{"formula": "LiGaSb", "sg": "P63/mmc", "xc": "DFT (PBEsol)", "density [g/cc]": 5.417, "mean NN distance [angstrom]": 2.861, "length of lattice vector a [angstrom]": 4.888, "c-axis lattice parameter [angstrom]": 5.879, "average Sb-site bond length (7 nearest neighbors) [angstrom]": 2.958}
{"formula": "ScSe", "sg": "Fm-3m", "case": "fixed ScS cell", "xc": "DFT (PBEsol)", "K_0 [GPa]": 160}
{"formula": "AlB2-type B2Y", "sg": "P6/mmm", "xc": "DFT (r2SCAN)", "remark": "without LO-TO splitting", "ω_max(Γ) [1/cm]": 613}
{"formula": "BN", "sg": "F-43m", "xc": "LAK", "V/N [A^3/atom]": 6.0, "experiment": "volume 5.91 Å³/atom (diffraction)"}
{"formula": "AgAl2Cu", "sg": "P3m1", "xc": "DFT (PBEsol)", "V/N [A^3/atom]": 15.0}
{"formula": "Ga2Sr", "sg": "P6/mmm", "xc": "DFT (PBEsol)", "electrical resistivity at 300 K [μΩ cm]": 30.6}
{"formula": "Ga3NP2", "sg": "I-4m2", "xc": "DFT (PBEsol)", "remark": "without LO-TO splitting", "ω_max(Γ) [1/cm]": 475}
{"formula": "MoW2", "sg": "I4/mmm", "xc": "DFT (PBEsol)", "N(E) within ~0.2 eV of E_F [states/eV per atom]": 0.518, "average Fermi velocity [10⁵ m/s]": 7.298, "isotropically averaged Drude plasma energy [eV]": 7.906, "in-plane Drude plasma frequency [eV]": 7.912, "c-axis Drude plasma frequency [eV]": 7.893, "orientationally averaged ρλ figure of merit [10⁻¹⁶ Ω m²]": 7.313}